With DFT (PBEsol), we obtain for Ti3Al (Pm-3n, #223) a shear modulus (VRH average) of 55.69 GPa, a modulus of elasticity (Hill average) of 144.5 GPa, an elastic stiffness constant C11 of 207.0 GPa, an elastic stiffness constant C12 of 75.15 GPa, an elastic stiffness constant C44 of 49.75 GPa and a Poisson's ratio (Hill) of 0.298. In the lab, Ti3Al (P63/mmc) shows a shear modulus of 59 GPa and a Poisson's ratio of 0.31 (polycrystal, 298 K). In the lab, Ti3Al (α2, P63/mmc) shows a Young's modulus of 145 GPa.